Simulation summary

1. TiHfCN (R3m), (11-20) facet, 7.8 Å film: r2SCAN+SOC (remark: doubtful: it includes the strain energy of another functional's geometry) surface energy σ 3.31 J m-2
2. MgZnBr4 (P2/m), two-dimensional (2D) nanosheet, 1 layer: PBE+D3 orientationally averaged effective hole mass (harmonic average) 0.819 m₀
3. zinc-blende niobium nitride: PET-OMat-S (machine-learned potential) cell volume per atom 13.7 Å3/atom; vs experiment: NbN (Fm-3m): volume = 10.50 Å³/atom (diffraction)
4. HfPtGe2 (Pmn2_1), (100) facet, 7.6 Å film: DFT (r2SCAN) electronic DOS in a window of about ±0.2 eV centered on the Fermi energy 0.486 states/eV per atom
5. LiHg3 (P6_3/mmc), lithium-site nickel, 1 in 6: DFT-LDA substitutional energy 2.03 eV
6. Na2TiO3 (C2/c): hybrid DFT (HSE06) computed E_g 5.04 eV
7. niobium disulfide (P4_2/mnm): DFT (PBEsol) a-axis lattice constant 5.998 Å, lattice constant c 3.289 Å, ρ_calc 4.407 g cm⁻³, nearest-neighbor distance averaged over all atoms 2.409 Å, closest atom–atom distance 2.409 Å; vs experiment: NbS2 (rhombohedral, R3m): density = 4.4 g/cm³ (298 K)
8. PbSi5C6 (P31m), (10-10) surface, 4.8 Å film: DFT-LDA (remark: doubtful: the gap is so narrow that the bands may be crossed or inverted) computed lowest direct bandgap 0.470 eV
9. θ-alumina, (110) facet, 11.4 Å film: DFT (r2SCAN) (remark: doubtful: it includes the strain energy of another functional's geometry) surface energy σ 2.19 J m-2; vs experiment: Al2O3 (phase not stated): mean surface energy = 0.905 J/m² (polycrystal)
10. wurtzite mercury telluride (P6_3mc), (10-10) facet, 12.0 Å film: HSE03 EA 4.32 eV; vs experiment: HgTe (F-43m): electron affinity = 5.5 eV
11. molybdenum sulfide selenide (P-3m1): vdW-DF-cx computed widest band gap in the vicinity of the Fermi level 0.577 eV, computed energy of the lowest unoccupied state relative to the highest occupied state 0.577 eV; vs experiment: MoSeS (P3m1): band gap = 1.96 eV (film, 1 layer, 13 K, scanning tunnelling spectroscopy)
12. WMoSTe3 (Pmc2_1), two-dimensional (2D) nanosheet, 2 layers: HSE06@PBE (remark: doubtful) ionization energy 4.39 eV
13. TaNbC2 (R-3m): vdW-DF-cx (remark: doubtful: it includes the strain energy of another functional's geometry) ΔE_f -0.72 eV per atom
14. w-indium nitride, indium-site lead, 1 in 18: DFT (r2SCAN) a-axis lattice constant 3.563 Å, lattice constant c 5.760 Å, average of the 4 shortest interatomic distances from the doping site 2.230 Å, per-atom volume change ΔV/V_0 1.236 %
15. MgIn3 (I4/mmm), (100) surface, 11.5 Å film: DFT (r2SCAN) electronic DOS in a window of about ±0.2 eV centered on the Fermi energy 0.359 states/eV per atom
16. fcc copper, (111) facet, 10.3 Å film: DFT (PBEsol) work function Φ 5.00 eV; vs experiment: work function = 4.94 eV (fcc, (111) face, photoemission spectral width with He I)
17. cubic boron arsenide, (110) facet, 5.1 Å film: DFT (PBE) computed E_g 0.00 eV; vs experiment: BAs (cubic, F-43m): band gap = 2.1 eV (single crystal, (110) face, approximate, interior of cleaved surface, p-type, possible tip-induced band bending, scanning tunnelling spectroscopy)
18. PtAu4 (R-3m), platinum-site lead, 1 in 7: DFT (PBEsol) a-axis lattice constant 2.855 Å, lattice constant c 35.74 Å, average of the 12 shortest interatomic distances from the doping site 2.913 Å, per-atom volume change ΔV/V_0 1.680 %
19. MoPt (Pmma), (001) facet, 19.7 Å film: r2SCAN+rVV10 work function Φ 5.27 eV
20. TiGeSi2N4O2 (P1): DFT-LDA (remark: doubtful) conduction-band effective mass 1.38 m₀
21. wurtzite indium phosphide: DFT (PBE) computed E_g 0.50 eV; vs experiment: InP (P63mc): band gap = 1.42 eV (nanostructure, 300 K, photoluminescence)
22. alpha-cristobalite-like CO2 (P41212): DFT (PBE) cell volume per atom 7.8 Å3/atom; vs experiment: CO2 (Pa-3): volume = 14.82 Å³/atom (150 K, diffraction)
23. wurtzite indium arsenide, (10-10) facet, 7.4 Å film: DFT-LDA EA 4.22 eV; vs experiment: InAs (zincblende, F-43m): electron affinity = 4.9 eV (298 K)
24. HfNF (Pmn2_1), (100) facet, 8.3 Å film: HSEsol computed E_g 2.95 eV